DFT results

| Crystal | Symmetry | experiment | Method | Result |
|---|---|---|---|---|
| Al4In2N3As3 | P3m1, #156 | - | PET-OMat-S (machine-learned potential) | elastic constant C44 29.04 GPa; Poisson's ratio (Hill average) 0.333; longitudinal speed of sound in a polycrystal 5.195 km/s; transverse speed of sound in a polycrystal 2.602 km/s; elastic Debye temperature 330.4 K |
| PdAu3 | I4/mmm, #139 | - | EAM (force field) | elastic constant C44 48.98 GPa; Poisson's ratio (Hill average) 0.411; longitudinal speed of sound in a polycrystal 3.500 km/s; transverse speed of sound in a polycrystal 1.363 km/s; elastic Debye temperature 181.0 K |
| cinnabar-type CdTe | - | CdTe (F-43m): Poisson's ratio = 0.4, Debye temperature = 164 K (from elastic constants); CdTe (zincblende, F-43m): longitudinal speed of sound = 3.35 km/s, transverse speed of sound = 1.7 km/s (300 K) | PBEsol | elastic constant C44 18.93 GPa; Poisson's ratio (Hill average) 0.337; longitudinal speed of sound in a polycrystal 3.252 km/s; transverse speed of sound in a polycrystal 1.612 km/s; elastic Debye temperature 172.6 K |
| ordered Cd0.875Mg0.125S0.75Se0.25 | P3m1, #156 | - | SevenNet-0 (machine-learned potential) | elastic constant C44 12.28 GPa; Poisson's ratio (Hill average) 0.371; longitudinal speed of sound in a polycrystal 3.874 km/s; transverse speed of sound in a polycrystal 1.756 km/s; elastic Debye temperature 197.0 K |
| Fe3N | P-6m2, #187 | Fe3N (ε, P6322): Poisson's ratio = 0.32 | MACE-MPA-0 (machine-learned potential) | elastic constant C44 31.77 GPa; Poisson's ratio (Hill average) 0.341; longitudinal speed of sound in a polycrystal 5.137 km/s; transverse speed of sound in a polycrystal 2.524 km/s; elastic Debye temperature 394.9 K |
| Cu2GdP2 | I4/mmm, #139 | - | SevenNet-l3i5 (machine-learned potential) | elastic constant C44 10.97 GPa; Poisson's ratio (Hill average) 0.403; longitudinal speed of sound in a polycrystal 4.420 km/s; transverse speed of sound in a polycrystal 1.784 km/s; elastic Debye temperature 237.6 K |
| Hf3Ba4O10 | I4/mmm, #139 | - | MACE-MPA-0 (machine-learned potential) | elastic constant C44 62.70 GPa; Poisson's ratio (Hill average) 0.266; longitudinal speed of sound in a polycrystal 5.527 km/s; transverse speed of sound in a polycrystal 3.122 km/s; elastic Debye temperature 411.9 K |
| Co3GeO4 | I-42m, #121 | - | SevenNet-0 (machine-learned potential) | elastic constant C44 12.91 GPa; Poisson's ratio (Hill average) 0.433; longitudinal speed of sound in a polycrystal 4.821 km/s; transverse speed of sound in a polycrystal 1.652 km/s; elastic Debye temperature 242.1 K |
| ordered Al0.5Ga1.5Te3 | R-3, #148 | - | MACE-MPA-0 (machine-learned potential) | elastic constant C44 12.70 GPa; Poisson's ratio (Hill average) 0.315; longitudinal speed of sound in a polycrystal 2.938 km/s; transverse speed of sound in a polycrystal 1.528 km/s; elastic Debye temperature 169.0 K |
| CdI2-type SiS2 | - | - | PET-OMat-S+D3(BJ) (machine-learned potential) | elastic constant C44 10.05 GPa; Poisson's ratio (Hill average) 0.258 |
| Al5Cu2Ni2Ru | P4mm, #99 | - | PET-OMat-S (machine-learned potential) | elastic constant C44 98.99 GPa; Poisson's ratio (Hill average) 0.288; longitudinal speed of sound in a polycrystal 6.242 km/s; transverse speed of sound in a polycrystal 3.409 km/s; elastic Debye temperature 483.2 K |
| GaCu8 | I4/mmm, #139 | - | GFN1-xTB (tight binding) | elastic constant C44 14.88 GPa; Poisson's ratio (Hill average) 0.432; longitudinal speed of sound in a polycrystal 3.124 km/s; transverse speed of sound in a polycrystal 1.081 km/s; elastic Debye temperature 149.9 K |
| Ga2Ni3IrMn2 | P-4m2, #115 | - | PET-OMat-S (machine-learned potential) | elastic constant C44 109.7 GPa; Poisson's ratio (Hill average) 0.320; longitudinal speed of sound in a polycrystal 4.964 km/s; transverse speed of sound in a polycrystal 2.555 km/s; elastic Debye temperature 365.8 K |
| AuIn2SnBi | P3m1 | - | PET-OMat-S (machine-learned potential) | elastic constant C44 13.24 GPa; Poisson's ratio (Hill average) 0.396; longitudinal speed of sound in a polycrystal 2.442 km/s; transverse speed of sound in a polycrystal 1.014 km/s; elastic Debye temperature 111.8 K |
| L12 Ni3Ge | Pm-3m, #221 | C44 = 103 GPa (single crystal) | HSE06 | elastic constant C44 115.3 GPa; Poisson's ratio (Hill average) 0.312; longitudinal speed of sound in a polycrystal 5.950 km/s; transverse speed of sound in a polycrystal 3.113 km/s; elastic Debye temperature 466.3 K |
| PdCo4Fe | P6/mmm, #191 | - | EAM (force field) | elastic constant C44 23.18 GPa; Poisson's ratio (Hill average) 0.369; longitudinal speed of sound in a polycrystal 5.108 km/s; transverse speed of sound in a polycrystal 2.323 km/s; elastic Debye temperature 340.8 K |
| ZrKS2 | R-3m, #166 | - | PET-OMAD-S (machine-learned potential) | elastic constant C44 40.08 GPa; Poisson's ratio (Hill average) 0.256; longitudinal speed of sound in a polycrystal 5.391 km/s; transverse speed of sound in a polycrystal 3.087 km/s; elastic Debye temperature 366.2 K |
| PtCo3 | I4/mmm, #139 | - | MACE-MPA-0 (machine-learned potential) | elastic constant C44 138.8 GPa; Poisson's ratio (Hill average) 0.280; longitudinal speed of sound in a polycrystal 5.450 km/s; transverse speed of sound in a polycrystal 3.015 km/s; elastic Debye temperature 433.6 K |
| NiCo4Rh | P3m1, #156 | - | MACE-MPA-0 (machine-learned potential) | elastic constant C44 78.43 GPa; Poisson's ratio (Hill average) 0.293; longitudinal speed of sound in a polycrystal 5.949 km/s; transverse speed of sound in a polycrystal 3.218 km/s; elastic Debye temperature 471.0 K |
| PtFeF6 | R-3, #148 | - | SevenNet-l3i5 (machine-learned potential) | elastic constant C44 27.21 GPa; Poisson's ratio (Hill average) 0.207; longitudinal speed of sound in a polycrystal 2.746 km/s; transverse speed of sound in a polycrystal 1.669 km/s; elastic Debye temperature 230.6 K |
| CuAsN2 | I-42d, #122 | - | PBEsol+D3 | elastic constant C44 77.02 GPa; Poisson's ratio (Hill average) 0.340; longitudinal speed of sound in a polycrystal 6.216 km/s; transverse speed of sound in a polycrystal 3.060 km/s; elastic Debye temperature 458.1 K |
| ScYAsSb | R3m | - | MACE-MPA-0 (machine-learned potential) | elastic constant C44 54.23 GPa; Poisson's ratio (Hill average) 0.246; longitudinal speed of sound in a polycrystal 4.806 km/s; transverse speed of sound in a polycrystal 2.788 km/s; elastic Debye temperature 314.6 K |
| InMg4Se5 | I4/mmm, #139 | - | PET-OMAD-S (machine-learned potential) | elastic constant C44 30.95 GPa; Poisson's ratio (Hill average) 0.248; longitudinal speed of sound in a polycrystal 4.752 km/s; transverse speed of sound in a polycrystal 2.752 km/s; elastic Debye temperature 328.6 K |
| ordered In0.5Ga0.5P0.25Sb0.75 | P3m1, #156 | - | PET-OMat-S (machine-learned potential) | elastic constant C44 18.43 GPa; Poisson's ratio (Hill average) 0.299; Vickers hardness (empirical estimate) 2.954 GPa; longitudinal speed of sound in a polycrystal 3.647 km/s; transverse speed of sound in a polycrystal 1.952 km/s; elastic Debye temperature 206.8 K |
| AlPd2Nb | P63/mmc, #194 | - | PET-OMAD-S (machine-learned potential) | elastic constant C44 55.87 GPa; Poisson's ratio (Hill average) 0.333; longitudinal speed of sound in a polycrystal 5.480 km/s; transverse speed of sound in a polycrystal 2.745 km/s; elastic Debye temperature 364.9 K |
| Ga5In2N7 | R3m, #160 | - | GFN1-xTB (tight binding) | elastic constant C44 38.86 GPa; Poisson's ratio (Hill average) 0.292; Vickers hardness (empirical estimate) 6.706 GPa; longitudinal speed of sound in a polycrystal 5.132 km/s; transverse speed of sound in a polycrystal 2.780 km/s; elastic Debye temperature 383.6 K |
| Li2Pd3Sr | P6/mmm, #191 | - | PET-OMat-S (machine-learned potential) | elastic constant C44 22.65 GPa; Poisson's ratio (Hill average) 0.293; longitudinal speed of sound in a polycrystal 4.030 km/s; transverse speed of sound in a polycrystal 2.180 km/s; elastic Debye temperature 275.9 K |
| Pd2PtTe3Se3 | P3m1, #156 | - | MACE-MPA-0 (machine-learned potential) | elastic constant C44 14.65 GPa; Poisson's ratio (Hill average) 0.331; longitudinal speed of sound in a polycrystal 3.077 km/s; transverse speed of sound in a polycrystal 1.546 km/s; elastic Debye temperature 180.7 K |
| Cu3Ca2As | R-3m, #166 | - | PET-OMat-S (machine-learned potential) | elastic constant C44 27.19 GPa; Poisson's ratio (Hill average) 0.301; longitudinal speed of sound in a polycrystal 4.288 km/s; transverse speed of sound in a polycrystal 2.286 km/s; elastic Debye temperature 289.7 K |
| TaWNb2Si4Sb4 | I4mm | - | PET-OMat-S (machine-learned potential) | elastic constant C44 97.69 GPa; Poisson's ratio (Hill average) 0.236; longitudinal speed of sound in a polycrystal 5.289 km/s; transverse speed of sound in a polycrystal 3.107 km/s; elastic Debye temperature 389.1 K |
| Zr2PtS2Se4 | P3m1 | - | rVV10 | elastic constant C44 12.19 GPa; Poisson's ratio (Hill average) 0.248 |
| CrSrF6 | Fm-3m, #225 | - | PBEsol | elastic constant C44 6.60 GPa; largest spin moment on one atom 1.684 μB; Poisson's ratio (Hill average) 0.335 |